compound & space group & case & functional & remark & ionization energy [eV] & experiment \\
\hline
rhombohedral germanium(II) selenide & - & freestanding sheet, 1 layer & LDA & doubtful & 5.83 & GeSe (orthorhombic (GeS-type, Pnma)): ionisation energy = 5.47 eV (photoemission) \\
In2AlN3 & - & (100) film, about 10 Å thick (on the ordered crystal's own axes) & PBE & - & 5.16 & - \\
GaVC₂ (11-20) & R3m & 9.8 Å film & optB86b-vdW & - & 4.65 & - \\
rhombohedral ZrSeTe & R3m & freestanding sheet, 3 layers & PBE & - & 5.47 & - \\
hexagonal ordered Si$_{0.5}$Sn$_{0.5}$ (10-10) & P6$_{3}$mc & 11.1 Å film, hydrogen-capped & PBEsol & - & 4.45 & - \\
hexagonal TiSiC$_{2}$ (10-10) & P6$_{3}$mc & 5.5 Å film & PBE & - & 3.34 & - \\
B4 magnesium selenide (10-10) & - & 11.0 Å film & PBEsol & - & 6.26 & - \\
gallium monophosphide & - & (10-10)-oriented slab, about 10 Å thick & PBE & - & 5.22 & - \\